Simulation summary

cubic iron monosilicide (FeSi) [Pm-3m, cubic], ε_biax = +2% in the (110) plane; CHGNet 0.3.0 (machine-learned potential) (remark: without LO-TO splitting); highest-frequency Γ mode without LO–TO splitting: 145 cm⁻¹ [observed: unstrained FeSi (cubic, P213): highest zone-centre phonon = 466 cm⁻¹ (single crystal, 20 K, infrared reflectivity with Kramers-Kronig analysis)]
monoclinic CdORb2Se2Zn [Cm, monoclinic]; r2SCAN+D4; calculated band gap: 2.1 eV
orthorhombic strontium orthogermanate (Sr2GeO4) [Ama2, orthorhombic], ε_biax = -1% in the (010) plane; DFT-PBEsol; calculated band gap: 3.2 eV
cubic Mn4ScTi [F-43m, cubic], ε_biax = -3% in the (111) plane; DFT-PBEsol; net magnetic moment μ: 0.2 μB/atom
cubic PdSn2 [Fm-3m, cubic]; DFT (LDA); C44: 21.98 GPa; ν_VRH: 0.390; polycrystalline P-wave velocity: 3.907 km/s; polycrystalline transverse sound velocity: 1.657 km/s; Debye characteristic temperature from elastic data: 199.6 K [observed: PdSn2 (tetragonal, I41/acd): Debye temperature = 172.2 K (calorimetric, low-temperature heat capacity)]
cubic MoTa2Ti [F-43m, cubic], constrained to the TiV2Mo lattice; DFT (LDA); DOS within ~0.2 eV of E_F: 1.091 states/eV per atom; mean Fermi speed: 5.831 10⁵ m/s
monoclinic Br2I4MgTh [C2/m, monoclinic]; r2SCAN+D3(BJ); heat of formation: -1.7 eV per atom
NiAg8 [I4/mmm]; DFT-r2SCAN; unit-cell edge length a: 8.612 Å; lattice parameter c: 4.000 Å; theoretical density: 10.32 g/cm³; mean nearest-neighbour distance: 2.807 Å
SnTaSbO6 [C2]; MACE-MPA-0 (machine-learned potential); bulk elastic modulus: 97 GPa
monoclinic ordered Ba0.5Sr0.5ScSe3 [Cm, monoclinic]; DFT-r2SCAN; volume: 30 Å³/atom
monoclinic Cu2GeHgSSeTe2 [Cm, monoclinic]; PET-MAD-S 1.6 (machine-learned potential); volume: 25 Å³/atom
PtAl [P4/nmm]; optB86b-vdW (remark: doubtful: it includes the strain energy of another functional's geometry); heat of formation: -1.0 eV per atom [observed: PtAl (P213): formation enthalpy = -47.95 kcal/mol (298 K)]
orthorhombic Ca2Co2Mg [Immm, orthorhombic]; DFT-PBEsol (remark: without LO-TO splitting); highest-frequency Γ mode without LO–TO splitting: 297 cm⁻¹
tetragonal BrCl5Cs2Ge [I4mm, tetragonal], ε_[110] = +1.6%, uniaxial; DFT-HSE06; calculated band gap: 3.2 eV
trigonal Au2Ga2MgSr [P-3m1, trigonal]; DFT-PBEsol; C33: 91.50 GPa; C44: 23.92 GPa; ħω_p (directional average): 5.444 eV; Drude ħω_p (ab-plane component): 6.439 eV; Drude ħω_p (c-axis component): 2.442 eV; ρ_0λ averaged over transport directions: 14.77 10⁻¹⁶ Ω m²
rhombohedral Bi2Ca3Se6 [R-3m, rhombohedral]; mTASK; hole eff. mass (directional harmonic avg.): 0.689 m0